Computed values

With DFT-PBE, we obtain for ZnCdO2 (space group P-4m2) a calculated density of 6.036 g/cm^3, an average nearest-neighbor distance ⟨dNN⟩ of 2.064 Å, a Zn–neighbour distance averaged over the 4 closest atoms of 2.014 Å and a Cd–neighbour distance averaged over the 4 closest atoms of 2.212 Å.
With DFT-PBEsol, we obtain for LiGaC (space group F-43m) a calculated density of 4.907 g/cm^3.
Calculations on YBiCl6 (space group P4/mmm) with DFT-r2SCAN yield a calculated density of 2.796 g/cm^3, an average nearest-neighbor distance ⟨dNN⟩ of 2.643 Å, a Bi–neighbour distance averaged over the 6 closest atoms of 2.691 Å and an Y–neighbour distance averaged over the 6 closest atoms of 2.641 Å.
With DFT-PBEsol, we obtain for Sr₄HfNb₃O₁₂ (space group P-1) a calculated density of 6.377 g/cm^3, an average nearest-neighbor distance ⟨dNN⟩ of 2.128 Å, a cell parameter a of 5.669 Å, a unit-cell edge length b of 5.672 Å, a unit-cell edge length c of 8.095 Å and a Hf–neighbour distance averaged over the 6 closest atoms of 2.060 Å.
Experimentally, GeS2 (Fdd2) has a density of 2.94 g/cm³ (orthorhombic, single crystal) and a = 11.66, b = 22.34, c = 6.86 Å (diffraction, on the paper's own axes). With DFT-PBEsol, we obtain for GeS₂ (space group Fdd2) a calculated density of 2.752 g/cm^3, an average nearest-neighbor distance ⟨dNN⟩ of 2.229 Å, a cell parameter a of 10.99 Å, a unit-cell edge length b of 22.55 Å, a unit-cell edge length c of 7.994 Å and a S–neighbour distance averaged over the 2 closest atoms of 2.231 Å.
With DFT-r2SCAN, we obtain for NaGaF4 (space group Cmcm) a calculated density of 3.605 g/cm^3, an average nearest-neighbor distance ⟨dNN⟩ of 1.960 Å, a cell parameter a of 3.795 Å, a unit-cell edge length b of 15.25 Å, a unit-cell edge length c of 5.372 Å and a Ga–neighbour distance averaged over the 6 closest atoms of 1.891 Å.
When MgAl2O4 (Fd-3m) is measured, the density is 3.59 g/cm³ (cubic, theoretical density) and a = 8.08 Å (fcc, 298 K). With DFT-PBEsol, we obtain for normal spinel MgAl₂O₄ a calculated density of 3.549 g/cm^3, an average nearest-neighbor distance ⟨dNN⟩ of 1.926 Å, a cell parameter a of 8.106 Å and a Mg–neighbour distance averaged over the 4 closest atoms of 1.944 Å.
With DFT-PBEsol, we obtain for TaV₂Mn₃Sn₂ (space group Amm2) a calculated density of 9.714 g/cm^3, an average nearest-neighbor distance ⟨dNN⟩ of 2.568 Å, a cell parameter a of 4.381 Å, a unit-cell edge length b of 5.851 Å, a unit-cell edge length c of 9.137 Å and a V–neighbour distance averaged over the 12 closest atoms of 2.755 Å.
With DFT (LDA), we obtain for Al₄AsP₃ (space group P-43m) a calculated density of 2.774 g/cm^3, an average nearest-neighbor distance ⟨dNN⟩ of 2.369 Å, a cell parameter a of 5.485 Å, a P–neighbour distance averaged over the 4 closest atoms of 2.362 Å and an As–neighbour distance averaged over the 4 closest atoms of 2.415 Å.
Calculations on GeCO₄ (space group P1) with DFT-PBEsol yield a calculated density of 3.306 g/cm^3, an average nearest-neighbor distance ⟨dNN⟩ of 1.481 Å, a cell parameter a of 4.463 Å, a unit-cell edge length b of 6.152 Å, a unit-cell edge length c of 6.362 Å and a Ge–neighbour distance averaged over the 4 closest atoms of 1.773 Å.
Measurements on La4Si3O12 (hexagonal, P63/m) find a density of 5.3 g/cm³. With DFT-r2SCAN, we obtain for La₄Si₃O₁₂ (space group R-3m) a calculated density of 6.697 g/cm^3, an average nearest-neighbor distance ⟨dNN⟩ of 1.912 Å, a cell parameter a of 5.265 Å, a unit-cell edge length c of 25.78 Å and a Si–neighbour distance averaged over the 6 closest atoms of 1.832 Å.
Calculations on CsK₂Na (space group P4/mmm) with DFT-PBEsol yield a calculated density of 1.407 g/cm^3, an average nearest-neighbor distance ⟨dNN⟩ of 4.325 Å, a cell parameter a of 5.029 Å, a K–neighbour distance averaged over the 8 closest atoms of 4.430 Å and a Na–neighbour distance averaged over the 8 closest atoms of 4.139 Å.
Calculations on GeSi4C5 (space group R3m) with DFT-PBEsol yield a calculated density of 3.794 g/cm^3, an average nearest-neighbor distance ⟨dNN⟩ of 1.898 Å and a Ge–neighbour distance averaged over the 4 closest atoms of 1.949 Å.
Calculations on B₂SbP (space group P-4m2) with DFT (LDA) yield a calculated density of 5.123 g/cm^3, an average nearest-neighbor distance ⟨dNN⟩ of 2.049 Å, a Sb–neighbour distance averaged over the 4 closest atoms of 2.196 Å and a P–neighbour distance averaged over the 4 closest atoms of 2.000 Å.
With DFT-PBEsol, we obtain for AlGa₃N₄ (space group Pm-3m) a calculated density of 6.629 g/cm^3, an average nearest-neighbor distance ⟨dNN⟩ of 2.091 Å, a cell parameter a of 4.183 Å, an Al–neighbour distance averaged over the 6 closest atoms of 2.091 Å and a Ga–neighbour distance averaged over the 6 closest atoms of 2.091 Å.
With DFT-PBEsol, we obtain for MgCdO2 (space group P4/mmm) a calculated density of 6.043 g/cm^3, an average nearest-neighbor distance ⟨dNN⟩ of 2.262 Å, a Mg–neighbour distance averaged over the 6 closest atoms of 2.263 Å and a Cd–neighbour distance averaged over the 6 closest atoms of 2.263 Å.
Calculations on Zn5S4Se (space group Imm2) with DFT-r2SCAN yield a calculated density of 4.402 g/cm^3, an average nearest-neighbor distance ⟨dNN⟩ of 2.342 Å, a cell parameter a of 3.851 Å, a unit-cell edge length b of 19.25 Å, a unit-cell edge length c of 5.435 Å and a Zn–neighbour distance averaged over the 4 closest atoms of 2.357 Å.
With DFT-PBE, we obtain for Ti5Co (space group R-3m) a calculated density of 5.150 g/cm^3, an average nearest-neighbor distance ⟨dNN⟩ of 2.535 Å, a cell parameter a of 5.453 Å, a unit-cell edge length c of 11.21 Å, a Ti–neighbour distance averaged over the 12 closest atoms of 2.881 Å and a Co–neighbour distance averaged over the 12 closest atoms of 2.816 Å.
Calculations on YScP₂O₈ (space group I-4m2) with DFT-PBEsol yield a calculated density of 4.006 g/cm^3, an average nearest-neighbor distance ⟨dNN⟩ of 1.661 Å, a cell parameter a of 6.752 Å, a unit-cell edge length c of 5.888 Å, a Sc–neighbour distance averaged over the 8 closest atoms of 2.244 Å and an Y–neighbour distance averaged over the 8 closest atoms of 2.293 Å.
With DFT-PBEsol, we obtain for SnGeSi₂O₈ (space group Pm) a calculated density of 5.575 g/cm^3, an average nearest-neighbor distance ⟨dNN⟩ of 1.840 Å, a cell parameter a of 4.371 Å, a unit-cell edge length b of 2.875 Å, a unit-cell edge length c of 8.901 Å and a lattice parameter β (conventional cell) of 90.13 °.
Calculations on Cs₄Bi₂AsCl₃ (space group Cm) with DFT-r2SCAN yield a calculated density of 3.834 g/cm^3, an average nearest-neighbor distance ⟨dNN⟩ of 3.121 Å, a cell parameter a of 11.88 Å, a unit-cell edge length b of 9.944 Å, a unit-cell edge length c of 9.505 Å and a lattice parameter β (conventional cell) of 119.3 °.
Calculations on TiWO₄ (space group Pc) with DFT-r2SCAN yield a calculated density of 8.109 g/cm^3, an average nearest-neighbor distance ⟨dNN⟩ of 2.002 Å, a cell parameter a of 4.918 Å, a unit-cell edge length b of 4.883 Å, a unit-cell edge length c of 5.165 Å and a lattice parameter β (conventional cell) of 102.5 °.
With DFT-PBEsol, we obtain for MgCdZn₆O₈ (space group Cm) a calculated density of 5.557 g/cm^3, an average nearest-neighbor distance ⟨dNN⟩ of 1.977 Å, a cell parameter a of 10.54 Å, a unit-cell edge length b of 6.554 Å, a unit-cell edge length c of 7.735 Å and a lattice parameter β (conventional cell) of 132.7 °.
With DFT-PBE, we obtain for Na₄BrF₃ (space group Pm-3m) a calculated density of 2.686 g/cm^3, an average nearest-neighbor distance ⟨dNN⟩ of 2.606 Å, a cell parameter a of 5.211 Å, a F–neighbour distance averaged over the 6 closest atoms of 2.606 Å and a Br–neighbour distance averaged over the 6 closest atoms of 2.606 Å.